Task: estimate the PBE0 result for Ag<sub>2</sub>Pb<sub>2</sub>SeTeF<sub>2</sub> [No. 99].
Answer: theoretical minimum direct energy gap 2.690 eV

Q: What does HSE06 give for Ag<sub>3</sub>ScAs<sub>2</sub>O<sub>8</sub> [No. 12] (uniaxial strain ε = +3% along [010])?
A: The theoretical minimum direct energy gap is 2.868 eV.

Task: estimate the RS-DDH+SOC result for Hf3N2O3 [Cmcm].
Answer: theoretical minimum direct energy gap 5.093 eV

Experimentally, BN (hexagonal (layered), P63/mmc) has a smallest direct gap of 6.42 eV (film, 300 K, photocurrent excitation spectroscopy).
Q: What does DD-r2SCANH give for r-BN [R3m]?
A: The theoretical minimum direct energy gap is 7.230 eV.

Task: estimate the PBEsol result for Mg3AlGaSe6 [R3m].
Answer: theoretical minimum direct energy gap 0.244 eV

Q: What does PBEsol give for Al<sub>2</sub>SSe<sub>2</sub> [No. 44]?
A: The theoretical minimum direct energy gap is 2.090 eV.

Experimentally, unstrained Sb2Se3 (Pnma) has a smallest direct gap of 1.22 eV.
Q: What does r2SCAN+D4 give for orthorhombic Sb<sub>2</sub>Se<sub>3</sub> [No. 62] ((100) in-plane biaxial strain of -2%)?
A: The theoretical minimum direct energy gap is 1.091 eV.

Task: estimate the HLE17 result for the strontium lead tungsten oxide SrPbWO<sub>6</sub> [No. 149].
Answer: theoretical minimum direct energy gap 1.884 eV